Simulation summary

DFT (PBE) predicts that platinum diarsenide (C2/c, monoclinic) has a computed band gap of 0.41 eV. Measurements on PtAs2 (Pa-3) find a band gap of 0.5 eV. DFT-LDA predicts that RuIr5 (C2/m) (-3.6% uniaxial strain along [001]) has a computed band gap of 0.00 eV. DFT (PBEsol) predicts that B20 manganese monosilicide (P2$_1$3, cubic) (under biaxial strain of +1% in the (001) plane, other dimensions fixed) has a net magnetic moment of 0.48 μB/atom. Experiment gives unstrained MnSi (P213) a saturation moment per atom of 0.2 μB (magnetization measurement). DFT (PBE) gives cesium hexafluorobismuthate (R$\bar{3}$, rhombohedral) (biaxially strained by -1% in the (0001) plane) a volume of 20.5 Å³/atom. Measurements on unstrained CsBiF6 (R-3) find a volume of 18.78 Å³/atom (diffraction). HSE06@PBE gives ordered Sn$_{0.25}$Ge$_{0.75}$Se$_{0.75}$Te$_{0.25}$ (Pm, monoclinic) (+3.6% [100]/[010] shear strain) a computed smallest direct gap of 0.903 eV. HSE06@PBE predicts that sodium lithium silver sulfide (Na$_6$LiAgS$_4$) (C2/m, monoclinic) (biaxially strained by -2% in the (010) plane) has a computed band gap of 3.47 eV. DFT (PBE) gives Sr$_4$SiIBr$_3$ (P$\bar{4}$3m, cubic) (remark: doubtful: the gap is so narrow that the bands may be inverted) a hole mass (harmonic mean over directions) of 0.368 m_e. DFT (PBE) predicts that a sheet of GeSSe (on the lattice of SnSSe) has a mean distance to the nearest neighbour of 2.547 Å, a height between the outermost atoms of 2.979 Å and a mean distance from the Ge site to its 6 nearest neighbours of 2.586 Å. MACE-MPA-0 (machine-learned potential) gives Mn$_2$FeNi intermetallic (P4/mmm, tetragonal) (remark: without LO-TO splitting) a highest zone-center phonon frequency of 230 cm-1. DFT (PBE) predicts that TiOs intermetallic (Pm$\bar{3}$m, cubic) (lattice parameters set to HfOs values) (remark: doubtful) has a mean Fermi velocity of 4.809 10⁵ m/s. DFT (r2SCAN) gives HfZr$_3$CN$_3$ (R3m, rhombohedral) (ε_[1$\bar{1}$00] = +1%, uniaxial) a density of states within about 0.2 eV of the Fermi level of 0.301 states/eV per atom, an energy relative to the unstrained cell of 1.448 meV/atom and a uniaxial stress, positive in tension of 3.874 GPa. PET-OMat-S (machine-learned potential) predicts that Zr2CN (R-3m) has a formation energy of -1.42 eV/atom. LAK predicts that MoSSe (P$\bar{3}$m1, trigonal) (remark: doubtful: it includes the strain energy of another functional's geometry) has an energy relative to the P3m1 order of -0.518 meV/atom. GW (G0W0 from PBEsol) predicts that gallium aluminum nitride (Ga$_2$AlN$_3$) (P3m1, trigonal) has a computed band gap of 3.84 eV. Experiment gives Ga2AlN3 (alloy, P63mc) a band gap of 4.09 eV (film, photoluminescence peak). MS2 gives a sheet of MoSe2 (+3% biaxial strain in its plane) an ionization energy of 5.63 eV. DFT-LDA predicts that a sheet of Sb2Te3 (+3% biaxial strain in its plane) has an ionization energy of 5.36 eV.